| formula | space group | case | theory | cell volume per atom [Å³/atom] | observed |
|---|---|---|---|---|---|
| anatase titanium(IV) oxide | - | - | SCAN | 11.4 | volume = 11.35 Å³/atom (298 K, diffraction) |
| cubic Ag2Cl6CuLa | #225 | at 2 GPa | PET-MAD-S 1.6 (machine-learned potential) | 26.0 | - |
| rhombohedral B2CS | #160 | at 3 GPa | PET-OMat-S (machine-learned potential) | 8.9 | - |
| hexagonal GaMnPt | #194 | (0001) plane strained biaxially by -0.8% | optB86b-vdW | 14.4 | unstrained GaMnPt (P63/mmc): volume = 15.08 Å³/atom (diffraction) |